SrZn2Sb2 (#164), (11-20) surface, 9.0 Å film
functional: SevenNet-0 (machine-learned potential)
surface energy: 0.4 J/m2

ordered GaSe0.75S0.25 (#8), nanosheet, 1 layer
functional: r²SCAN+D3(BJ)
mean distance to the nearest neighbour: 2.407 Å
height between the outermost atoms: 4.791 Å
lattice constant a: 3.711 Å
lattice constant b: 6.422 Å

CdPTe3 (#148), nanosheet, 2 layers
functional: rev-vdW-DF2
hole mass (harmonic mean over directions): 0.337 m_e

ordered Sn0.25Si0.25Ge0.5 (#115), Sb substitutional on Ge, 12.5% Sb
functional: PBEsol
lattice constant a: 4.169 Å
lattice constant c: 5.896 Å
mean distance from the doped site to its 4 nearest neighbours: 2.715 Å
change in volume per atom: 3.680 %

ordered W0.25Mo0.75S2 (#8)
functional: PBE+D3(BJ)
lattice constant a: 10.93 Å
lattice constant b: 6.308 Å
lattice constant c: 6.266 Å
β of the conventional cell: 106.9 °

Mn3Au3Sn2 (Amm2)
functional: MACE-MPA-0 (machine-learned potential)
elastic Debye temperature: 142.2 K

Si12ON15 (#6)
functional: r2SCAN
computed widest gap near the Fermi level: 4.194 eV
computed gap between filled and empty levels: 0.000 eV

NbVO5 (#10)
functional: PBE
electron effective mass: 1.19 m_e

AlIn2GaO6 (#146)
functional: MACE-MPA-0 (machine-learned potential)
elastic Debye temperature: 530.0 K

CdI2-type HfSe2, nanosheet, 2 layers
functional: PBE+D3(BJ)
computed smallest direct gap: 1.418 eV
expt.: bulk HfSe2 (1T, P-3m1): smallest direct gap 2.02 eV (reflectivity)

rhombohedral Sb
functional: PBEsol
remark: doubtful
density of states within about 0.4 eV of the Fermi level: 0.219 states/eV per atom

γ-Fe2SiO4 (#227), Al substitutional on Si, 1 in 4
functional: PBE
lattice constant a: 8.279 Å
mean distance from the doped site to its 4 nearest neighbours: 1.796 Å
change in volume per atom: 0.962 %

NaMnF4 (P21/c), (001) surface, 5.6 Å film
functional: PBE
ionization potential: 6.8 eV

Sn2SSe3 (P21/m), sheet, 2 layers
functional: r²SCAN+D3(BJ)
cleavage energy: 0.3 J/m2

Ti2NbN3 (#139)
functional: LDA
density of states within about 0.4 eV of the Fermi level: 0.441 states/eV per atom

SnGe2N4 (P21/m)
functional: PBEsol
remark: doubtful
static dielectric constant: 13